| formula | symmetry | case | theory | remark | result | expt. |
|---|---|---|---|---|---|---|
| MoNiB2 | P21/m, No. 11 | - | PBEsol | - | lowest optical phonon frequency at Γ (imaginary shown as negative) 154.6 cm^-1 | - |
| Pt3Te8 | R-3, No. 148 | neutral Te vacancy (2-fold site), cell size N_atoms = 33 | r²SCAN | - | mean outward NN displacement Δr around the defect 0.179 angstrom; max. displacement of host atoms 0.227 angstrom | - |
| Fe6Al2B | P-62m, No. 189 | - | r2SCAN+rVV10 | - | average DOS within approximately ±0.4 eV of the Fermi level 0.492 states/eV per atom; spin polarization near the Fermi level -52.46 %; highest spin moment of any atom 2.667 μ_B | - |
| Y3Au3Ag3In2Ga | Imm2, No. 44 | - | r²SCAN | - | average DOS within approximately ±0.4 eV of the Fermi level 0.346 states/eV per atom; maximum zone-centre vibrational frequency of the computational cell 177.3 cm^-1; enthalpy of mixing ΔH_mix from the F-43m end members YAuAgIn and YAuAgGa 1.232 meV atom⁻¹ | - |
| LaScGeO5 | C2/c | Ba substituting for La, 1 in 4 | TASK | - | computed max. energy gap near EF 4.258 eV; computed highest occupied to lowest unoccupied eigenvalue gap 1.251 eV | - |
| La2Cu3Al | P63/mmc | (10-10) surface, 14.4 Å film | PET-OMat-S (machine-learned potential) | - | surface energy γ 0.75 J m-2 | - |
| HfRuFeGa | F-43m, No. 216 | neutral Hf-on-Ru antisite, cell size N_atoms = 32 | PBEsol+DMFT | - | largest persistent d-electron local moment in the paramagnet 0.769 μ_B; maximum equal-time d-shell moment 1.874 μ_B | - |
| Ta2WAlC2 | P3m1, No. 156 | Hf incorporated on the Ta sublattice (site 3 of 4), substituted fraction x = 1/16 | HSE06 | doubtful: the cells may differ in a second way, such as a distortion that only some of them made, so their differences needn't come from the stated change | average DOS within approximately ±0.4 eV of the Fermi level 0.251 states/eV per atom | - |
| Ba6RhSb2 | P31m, No. 157 | neutral H interstitial, cell size N_atoms = 27 | HSE06 | - | average DOS within approximately ±0.4 eV of the Fermi level 0.675 states/eV per atom | - |
| Mg4YAu5 | P4/mmm, No. 123 | Zn incorporated on the Au sublattice (site 1 of 3), substituted fraction x = 1/20 | AM05 | doubtful: it includes the strain energy of another functional's geometry | substitution energy 0.90 eV | - |
| CsNaPtAs2 | Cmcm | (100) surface, 10.2 Å film | HSE06 | - | mean nearest-neighbour (NN) spacing 2.742 angstrom; film thickness t from the outermost nuclear positions 10.03 angstrom; minimum interatomic distance 2.417 angstrom | - |
| HfSnS2Se2 | C2, No. 5 | neutral S vacancy (2-fold site), cell size N_atoms = 24 | r²SCAN | - | max. displacement of host atoms 0.587 angstrom | - |
| Ba2PtZn3Ga4 | P-4m2, No. 115 | neutral interstitial Ba, 30-atom host supercell, chemical potentials taken from the elemental phases | HSE06 | doubtful: it includes the strain energy of another functional's geometry | E_form 3.51 eV | - |
| BaCu2SnS4 | P3121 | - | r²SCAN | - | cell length a 6.390 angstrom; length of lattice vector c 15.71 angstrom | a = 6.353, c = 15.788 Å (single crystal, 296 K, single-crystal X-ray diffraction) |
| HfNiAuAl | P-3m1 | (10-10) surface, 11.0 Å film | HSE06 | - | workfunction 3.85 eV | - |
| 4H-CdBr2 | - | 2D form, 2-layer slab | HSE12s | - | computed Eg 4.45 eV | bulk CdBr2 (R-3m): band gap 4.5 eV |